Calculated properties

MnZnSe2 (P-4m2) by LDA+U => largest atomic spin magnetic moment 4.391 μB
double perovskite barium manganese tungstate (Fm-3m) by TASK (remark: not the ground state) => largest atomic spin magnetic moment 4.526 μB; vs expt.: ordered moment = 4.5 μB (for Mn, give or take 0.1, at 2 K, by neutron diffraction, on a powder)
PuCl3 (P63/m), +4.5% biaxial strain in the (0001) plane by WC => largest atomic spin magnetic moment 4.865 μB
BaSrLaRuO6 (R3), -1.5% uniaxial strain along [11-20] by HSE06 (remark: not the ground state) => largest atomic spin magnetic moment 1.885 μB, ΔE vs. the undeformed cell 0.482 meV atom⁻¹, tension-positive uniaxial stress 0.033 GPa
LiNbO3-type TiFeO3 by HSE06 => largest atomic spin magnetic moment 3.590 μB; vs expt.: TiFeO3 (R-3): ordered moment = 4 μB (for Fe, approximate, neutron diffraction)
GdMoN3 (Cmcm) by rev-vdW-DF2+U => largest atomic spin magnetic moment 6.845 μB
Rb2LiMoF6 (Fm-3m) by MS0 => largest atomic spin magnetic moment 2.564 μB
HgMn4S2Te3 (R3m) by r2SCAN (remark: not the ground state) => largest atomic spin magnetic moment 4.591 μB
NiP2O6 (nickel metaphosphate) (C2/m), on the lattice of NiV2O6 by PBEsol => largest atomic spin magnetic moment 1.607 μB
CeHCl2 (P6_3/mmc) by LDA+U+SOC (remark: doubtful: the run may have ended in a false, metastable or unconverged electronic or spin state) => largest atomic spin magnetic moment 0.005 μB
Fr2MnI4Cl2 (I4/mmm) by MGGAC => largest atomic spin magnetic moment 3.631 μB
CsKBaMnBr6 (P3m1) by SCAN+rVV10 => largest atomic spin magnetic moment 4.517 μB
Pt3Ni2In (P4/mmm) by LDA => largest atomic spin magnetic moment 0.000 μB, spin polarization near the Fermi level -25.13 %
VFeSb (P6_3/mmc), +3% uniaxial strain along [1-100] by WC (remark: doubtful) => largest atomic spin magnetic moment 0.000 μB, spin polarization near the Fermi level 9.55 %
MgAgAs-type ErPdSb by WC => largest atomic spin magnetic moment 2.643 μB
SrRhF6 (R-3) by OFR2 => largest atomic spin magnetic moment 0.693 μB
RbVI3 (P6_3/mmc) by r2SCAN (remark: not the ground state) => largest atomic spin magnetic moment 2.792 μB; vs expt.: ordered moment = 1.4 μB (for V, extrapolated to 0 K)
Cs2VI3F (Immm) by LDA+U => largest atomic spin magnetic moment 2.702 μB
Cd2MnI5Cl (Cm), +3% uniaxial strain along [100], other dimensions held by HSE06 => largest atomic spin magnetic moment 4.599 μB
InMnGaF6 (P312), -3% biaxial strain in the (0001) plane by mTASK => largest atomic spin magnetic moment 4.738 μB
VMoF6 (R-3), +2.25% uniaxial strain along [11-20], other dimensions held by HISS => largest atomic spin magnetic moment 2.033 μB, ΔE vs. the undeformed cell 1.228 meV atom⁻¹, tension-positive uniaxial stress 1.261 GPa
LiCo2GaS4 (I-42m) by PBEsol+SOC => largest atomic spin magnetic moment 2.046 μB, magnitude of the largest atomic orbital magnetic moment 0.153 μB
Cu2MnSiSe4 (I-42m), -0.8% biaxial strain in the (001) plane by LDA => largest atomic spin magnetic moment 4.066 μB
Rb2VF4 (I4/mmm) by LDA => largest atomic spin magnetic moment 2.582 μB